Computed values

## CdMg$_{4}$S$_{2}$Se$_{3}$ (I-4m2, no. 119)
PET-OMat-S (machine-learned potential) results
remark: without LO-TO splitting
highest Γ-point phonon frequency: 363 1/cm

## V3Mn4Si (R-3m)
PET-OMat-S (machine-learned potential) results
remark: without LO-TO splitting
highest Γ-point phonon frequency: 350 1/cm

## CO$_{2}$-III (Cmce, no. 64), at 4 GPa
rev-vdW-DF2 results
remark: without LO-TO splitting
highest Γ-point phonon frequency: 2367 1/cm
experiment: CO2 (alpha-CO2 (cubic), Pa-3): highest zone-centre phonon = 2344 cm⁻¹ (film, 65 K, infrared transmission spectroscopy)

## NpI3 (P63/m)
DFT (r2SCAN) results
remark: not the ground state; doubtful; without LO-TO splitting
highest Γ-point phonon frequency: 109 1/cm

## Li2V2Se3S (P3m1)
PET-OMAD-S (machine-learned potential) results
remark: without LO-TO splitting
highest Γ-point phonon frequency: 406 1/cm

## BaSr$_{2}$Cu$_{4}$ (Immm, no. 71)
DFT (PBEsol) results
remark: without LO-TO splitting
highest Γ-point phonon frequency: 163 1/cm

## CrFe$_{2}$Al (F-43m, no. 216)
SevenNet-0 (machine-learned potential) results
remark: without LO-TO splitting
highest Γ-point phonon frequency: 338 1/cm

## Li4CdN2 (C2/m)
MACE-MPA-0 (machine-learned potential) results
remark: without LO-TO splitting
highest Γ-point phonon frequency: 597 1/cm

## KCuH$_{3}$ (I4/mmm, no. 139)
PET-OMat-S (machine-learned potential) results
remark: without LO-TO splitting
highest Γ-point phonon frequency: 1628 1/cm

## Sn$_{2}$Si$_{5}$C (P3m1, no. 156)
MACE-MPA-0 (machine-learned potential) results
remark: without LO-TO splitting
highest Γ-point phonon frequency: 695 1/cm

## Pb3CdSe2Te2 (R-3m)
SevenNet-0 (machine-learned potential) results
remark: without LO-TO splitting
highest Γ-point phonon frequency: 142 1/cm

## CoNi$_{5}$ (P4/mmm, no. 123)
DFT (PBEsol) results
remark: without LO-TO splitting
highest Γ-point phonon frequency: 299 1/cm

## KAgH$_{3}$ (I4/mmm, no. 139)
DFT (PBEsol) results
remark: without LO-TO splitting
highest Γ-point phonon frequency: 1345 1/cm

## Nb$_{2}$Rh$_{2}$AlSb (I-42d, no. 122)
DFT (PBEsol) results
remark: without LO-TO splitting
highest Γ-point phonon frequency: 320 1/cm

## Ta$_{11}$W (Cmmm, no. 65)
EAM (force field) results
remark: without LO-TO splitting
highest Γ-point phonon frequency: 166 1/cm

## BaLi2O2 (I41/amd)
MACE-MPA-0 (machine-learned potential) results
remark: without LO-TO splitting
highest Γ-point phonon frequency: 734 1/cm

## MoCo$_{3}$Si$_{5}$ (I-4m2, no. 119)
GFN1-xTB (tight binding) results
remark: without LO-TO splitting
highest Γ-point phonon frequency: 367 1/cm

## Ba3CaTe4 (P4/mmm)
DFT (LDA) results
remark: without LO-TO splitting
highest Γ-point phonon frequency: 165 1/cm

## HgCdSTe (R3m, no. 160)
SevenNet-0 (machine-learned potential) results
remark: without LO-TO splitting
highest Γ-point phonon frequency: 232 1/cm

## TiIrGe (P-6m2, no. 187)
HISS results
remark: without LO-TO splitting
highest Γ-point phonon frequency: 271 1/cm

## Pd$_{2}$Ga (I4/mcm, no. 140)
PET-MAD-S 1.6 (machine-learned potential) results
remark: without LO-TO splitting
highest Γ-point phonon frequency: 272 1/cm

## Ru$_{6}$AgCu (C2/m, no. 12)
DFT (PBEsol) results
remark: without LO-TO splitting
highest Γ-point phonon frequency: 233 1/cm

## Co$_{7}$Cu (Imm2, no. 44)
MACE-MPA-0 (machine-learned potential) results
remark: without LO-TO splitting
highest Γ-point phonon frequency: 266 1/cm

## Mo$_{3}$S$_{3}$Se$_{2}$Te (P3m1, no. 156)
GFN1-xTB (tight binding) results
remark: doubtful: it relaxed to a cell whose proportions differ from the given one's by over 8%; without LO-TO splitting
highest Γ-point phonon frequency: 381 1/cm